Calculated properties

compound	symmetry	functional	result	experimental value
Br2GeSr3	Immm	Boltzmann equation in r²SCAN	relative coherence contribution to the lattice thermal conductivity at 300 K (BTE, r2SCAN) 8.40 %; κL anisotropy (max/min) at 300 K from the r²SCAN phonon BTE 3.50; lattice thermal conductivity along the least conductive direction at 300 K (BTE, r2SCAN) 0.63 W/m·K; average phonon broadening relative to mode frequency at 300 K from the BTE with the r2SCAN functional 5.66 %; orientation-averaged phonon thermal conductivity at 300 K from r²SCAN Boltzmann transport calculations 1.40 W/m·K	-
NbO4Ta	C2/m	Boltzmann equation in r²SCAN	relative coherence contribution to the lattice thermal conductivity at 300 K (BTE, r2SCAN) 1.88 %; κL anisotropy (max/min) at 300 K from the r²SCAN phonon BTE 1.65; κ_lat along the lowest-conductivity axis (T = 300 K, r²SCAN) 8.95 W/m·K; average phonon broadening relative to mode frequency at 300 K from the BTE with the r2SCAN functional 1.13 %; orientation-averaged phonon thermal conductivity at 300 K from r²SCAN Boltzmann transport calculations 11.28 W/m·K	-
BaBeO4Zn2	I-42m	Boltzmann equation in r²SCAN	relative coherence contribution to the lattice thermal conductivity at 300 K (BTE, r2SCAN) 7.04 %; κL anisotropy (max/min) at 300 K from the r²SCAN phonon BTE 1.39; lattice thermal conductivity along the least conductive direction at 300 K (BTE, r2SCAN) 4.00 W/m·K; average phonon broadening relative to mode frequency at 300 K from the BTE with the r2SCAN functional 2.98 %; orientation-averaged phonon thermal conductivity at 300 K from r²SCAN Boltzmann transport calculations 5.03 W/m·K; r²SCAN κl,avg at T = 300 K and grain size d = 20 nm 2.52 W/m·K	-
CdHgMg2S4	I-42m	Boltzmann equation in r²SCAN+rVV10	relative coherence contribution to the lattice thermal conductivity at 300 K (BTE, r2SCAN) 4.52 %; κL anisotropy (max/min) at 300 K from the r²SCAN phonon BTE 2.14; lattice thermal conductivity along the least conductive direction at 300 K (BTE, r2SCAN) 1.96 W/m·K; average phonon broadening relative to mode frequency at 300 K from the BTE with the r2SCAN functional 2.29 %; isotropically averaged lattice contribution to the thermal conductivity at 300 K (vdW-corrected r2SCAN) 3.4 W/m·K	-
ZrGe2O6	P-31m	Boltzmann equation in r²SCAN	relative coherence contribution to the lattice thermal conductivity at 300 K (BTE, r2SCAN) 2.55 %; κL anisotropy (max/min) at 300 K from the r²SCAN phonon BTE 1.12; lattice thermal conductivity along the least conductive direction at 300 K (BTE, r2SCAN) 15.90 W/m·K; mean fractional phonon linewidth ⟨Γ/ω⟩ at T = 300 K from r²SCAN 1.2 %; r2SCAN direction-averaged lattice thermal conductivity κL at 300 K 17.13 W/m·K	-
MgB2O4 (magnesium metaborate)	C2/c	Boltzmann equation in r²SCAN	relative coherence contribution to the lattice thermal conductivity at 300 K (BTE, r2SCAN) 2.50 %; κL anisotropy (max/min) at 300 K from the r²SCAN phonon BTE 2.35; lattice thermal conductivity along the least conductive direction at 300 K (BTE, r2SCAN) 12.96 W/m·K; average phonon broadening relative to mode frequency at 300 K from the BTE with the r2SCAN functional 0.88 %; r2SCAN direction-averaged lattice thermal conductivity κL at 300 K 21.03 W/m·K	-
1T-palladium ditelluride	-	Boltzmann equation in r²SCAN+rVV10	relative coherence contribution to the lattice thermal conductivity at 300 K (BTE, r2SCAN) 0.69 %; average phonon broadening relative to mode frequency at 300 K from the BTE with the r2SCAN functional 0.98 %	-
pyrite-type N2Si	-	Boltzmann equation in r²SCAN	relative coherence contribution to the lattice thermal conductivity at 300 K (BTE, r2SCAN) 0.37 %; κL anisotropy (max/min) at 300 K from the r²SCAN phonon BTE 1.00; lattice thermal conductivity along the least conductive direction at 300 K (BTE, r2SCAN) 216.65 W/m·K; average phonon broadening relative to mode frequency at 300 K from the BTE with the r2SCAN functional 0.14 %; r2SCAN direction-averaged lattice thermal conductivity κL at 300 K 216.7 W/m·K	-
dolomite-type barium titanium borate	-	Boltzmann equation in r²SCAN	relative coherence contribution to the lattice thermal conductivity at 300 K (BTE, r2SCAN) 17.76 %; lattice thermal conductivity anisotropy κ_max/κ_min at 300 K (r2SCAN) 3.75; κ_lat along the lowest-conductivity axis (T = 300 K, r²SCAN) 0.97 W/m·K; mean fractional phonon linewidth ⟨Γ/ω⟩ at T = 300 K from r²SCAN 4.8 %; orientation-averaged phonon thermal conductivity at 300 K from r²SCAN Boltzmann transport calculations 2.74 W/m·K	-
BiAsO4 (bismuth(III) arsenate)	I4_1/a	Boltzmann equation in r²SCAN	relative coherence contribution to the lattice thermal conductivity at 300 K (BTE, r2SCAN) 12.94 %; κL anisotropy (max/min) at 300 K from the r²SCAN phonon BTE 1.44; lattice thermal conductivity along the least conductive direction at 300 K (BTE, r2SCAN) 2.00 W/m·K; average phonon broadening relative to mode frequency at 300 K from the BTE with the r2SCAN functional 2.66 %; orientation-averaged phonon thermal conductivity at 300 K from r²SCAN Boltzmann transport calculations 2.59 W/m·K	-
Ba2O5U	C2/c	Boltzmann equation in r²SCAN	relative coherence contribution to the lattice thermal conductivity at 300 K (BTE, r2SCAN) 8.30 %; κL anisotropy (max/min) at 300 K from the r²SCAN phonon BTE 1.25; lattice thermal conductivity along the least conductive direction at 300 K (BTE, r2SCAN) 3.27 W/m·K; average phonon broadening relative to mode frequency at 300 K from the BTE with the r2SCAN functional 2.95 %; r2SCAN direction-averaged lattice thermal conductivity κL at 300 K 3.61 W/m·K	-
zinc-blende ZnS	F-43m	Boltzmann equation in r²SCAN	relative coherence contribution to the lattice thermal conductivity at 300 K (BTE, r2SCAN) 1.07 %; κL anisotropy (max/min) at 300 K from the r²SCAN phonon BTE 1.00; lattice thermal conductivity along the least conductive direction at 300 K (BTE, r2SCAN) 36.10 W/m·K; average phonon broadening relative to mode frequency at 300 K from the BTE with the r2SCAN functional 1.78 %; orientation-averaged phonon thermal conductivity at 300 K from r²SCAN Boltzmann transport calculations 36.10 W/m·K; r²SCAN κl,avg at T = 300 K and grain size d = 20 nm 4.54 W/m·K	thermal conductivity = 18.6 W/(m K) (polycrystal, 99.99% dense, 300 K, steady-state longitudinal heat flow)